Q: What does RS-DDH+SOC give for Ga2 H6 Ra1 [#160]?
A: The calculated E_g^dir is 4.232 eV.

Task: estimate the r²SCAN result for Pb3 S3 Se1 Sn1 [#160] (remark: without LO-TO splitting).
Answer: top zone-centre optical mode 232 cm⁻¹

Task: estimate the GGA-PBEsol result for AlB2-type ScB₂ (uniaxially strained by -1.5% along [0001]).
Answer: V/N 9.7 Å3/atom
Measurements on unstrained ScB2 (P6/mmm) find a volume of 10.08 Å³/atom (diffraction).

Task: estimate the r²SCAN+SOC result for Pt4 Ti3 [#139] (uniaxially strained by -0.8% along [100]).
Answer: calculated band gap 0.00 eV

Q: What does WC give for Mg1 Ru2 Ti1 [#123] (with the lattice vectors of MgVRu₂)?
A: The DOS near E_F (about ±0.2 eV) is 0.946 states/eV per atom and the ⟨v_F⟩ is 3.882 10⁵ m/s.

Q: What does PET-OMat-S+D3(BJ) (machine-learned potential) give for rosiaite-type CaSb₂O₆ (-3% (0001) biaxial strain)?
A: The mean phonon thermal conductivity κ_ph at a temperature of 300 K is 12.03 W/(m·K), the lattice thermal conductivity perpendicular to the c axis at 300 K is 14.57 W/(m·K), the lattice thermal conductivity parallel to c (300 K) is 6.951 W/(m·K) and the directionally averaged lattice thermal conductivity at 300 K without isotope scattering is 12.17 W/(m·K).

Task: estimate the r²SCAN result for Al1 Ga1 In2 P4 [#115].
Answer: density ρ 4.075 g/cm^3, average distance from each atom to its closest neighbor 2.426 Å, cell length a 4.011 Å, unit cell dimension c 11.40 Å and mean distance d_avg of the 4 nearest atoms from the P site 2.463 Å

Task: estimate the N12 result for Hg3 S1 Sn1 Te3 [#25].
Answer: DOS near E_F (about ±0.2 eV) 0.298 states/eV per atom